Computed values

formula, symmetry, experiment, theory, result
Al₄Sc₅Ca, No. 123, -, DFT-r2SCAN, highest zone-centre vibrational wavenumber excluding the longitudinal-optical (LO) shift 293 cm⁻¹; min. optical phonon freq. 76 cm⁻¹; in-phase vibration frequency of Ca and its periodic replicas 117 cm⁻¹
orthorhombic Cu₂BaSe₂, -, "optical gap 1.8 eV (roughly, at room temperature, by optical transmission and diffuse reflectance, on a polycrystal)", DFT-HSE06, calculated Eg 1.66 eV